We ran r²SCAN+rVV10 on BiCl$_3$ (bismuth chloride) in Immm and found that its ρ$_{calc}$ is 4.41 g cm⁻³ and its cohesion energy is 2.80 eV per atom. As measured, BiCl3 (Pna21) has a density of 4.75 g/cm³ (given as specific gravity) and a cohesive energy of 951.2 kJ/mol, or 2.465 eV per atom (298 K, enthalpy of atomisation at 298.15 K).
When BiInSe$_3$ in R3m is calculated with DFT (r2SCAN), the high-frequency dielectric constant is 10.92, the minimum optical vibrational frequency is 34 1/cm, the top of the phonon spectrum at Γ with the LO–TO correction applied is 197 1/cm, the largest principal refractive index is 3.53 and the average In BEC is 3.87 e.
When Rh$_2$Ge$_3$Te$_3$ in R$\bar{3}$ is calculated with hybrid DFT (HSE06), the calculated E$_{gap}$ is 0.72 eV.
We ran r²SCAN+U, harmonic on BeNiF$_6$ in R$\bar{3}$ and found that its minimum Γ-point optical phonon frequency using r2SCAN with a Hubbard U correction (imaginary modes negative) is 170 1/cm, its highest Γ-point phonon frequency without LO-TO splitting (r2SCAN+U) is 644 1/cm, its wavenumber of the softest cell-doubling mode from r²SCAN+U (negative when imaginary) is 125 1/cm, its frequency of the most unstable phonon mode from r²SCAN+U (negative, or 0 if all modes are stable) is 0 1/cm, its phonon ω$_{max}$ (r2SCAN+U) is 713 1/cm and its average phonon frequency (r2SCAN+U) is 361 1/cm.
When Ca$_2$MgP$_2$ in Pnma is calculated with r²SCAN+rVV10, the ρ$_{calc}$ is 2.36 g cm⁻³, the energy above the convex hull of competing phases is 11 meV atom⁻¹ and the cohesion energy is 3.91 eV per atom.
When tetragonal thallium monoselenide in I4/mcm is calculated with r²SCAN+rVV10, the lowest optical phonon frequency at Γ is 20 1/cm and the top of the phonon spectrum at Γ with the LO–TO correction applied is 197 1/cm.
When defect chalcopyrite mercury indium selenide is calculated with r²SCAN+rVV10, the V/N is 28.6 Å³/atom. Experiment gives it a volume of 28.00 Å³/atom (diffraction).
We ran DFT (r2SCAN) on Mn$_3$CuAu in P4/nmm and found that its largest atom-resolved magnetic moment is 3.94 μ_B, its μ_0M_s is 0.00 T, its modulus of the electron spin polarization P(E$_F$) is 0.0 % and its energy of the lowest non-ferromagnetic order relative to the ferromagnetic state is -321 meV per magnetic atom.
We ran DFT (r2SCAN) on NbO$_2$ (niobium dioxide) in I4$_1$/amd and found that its ΔE$_f$ is -2.72 eV per atom. Measurements on NbO2 (I41/a) find a formation enthalpy of -194 kcal/mol (298 K).
We ran rev-vdW-DF2 on BaNb$_2$O$_6$ (barium metaniobate) in P$\bar{3}$1m (window: 700 1400) and found that its highest Γ-point phonon frequency without LO–TO splitting is 727 1/cm.
When K3Sc2V3O12 in C2/c is calculated with hybrid DFT (HSE06), the calculated E$_{gap}$ is 4.97 eV.
When RbCo$_2$As$_2$ in I4/mmm is calculated with phonons alone in PBEsol, at 300 K, the 300 K mean free path of conduction electrons is 10.9 nm.
When La$_2$BiN in P4/nmm is calculated with r²SCAN+rVV10, the ρ$_{calc}$ is 7.57 g cm⁻³, the energy above the convex hull of competing phases is -47 meV atom⁻¹, the cohesion energy is 5.47 eV per atom and the D(E$_F$) is 0.06 per eV per atom.
We ran DFT (r2SCAN) on RbTlO(CO$_3$) in Pm and found that its magnetic moment per atom is 0.00 μB per atom.
We ran hybrid DFT (HSE06) on Sr$_7$Cl$_2$F$_{12}$ in P$\bar{6}$ and found that its calculated E$_{gap}$ is 8.03 eV.
When Li$_3$Hg in Fm$\bar{3}$m is calculated with DFT (r2SCAN), the magnetic moment per atom is 0.00 μB per atom.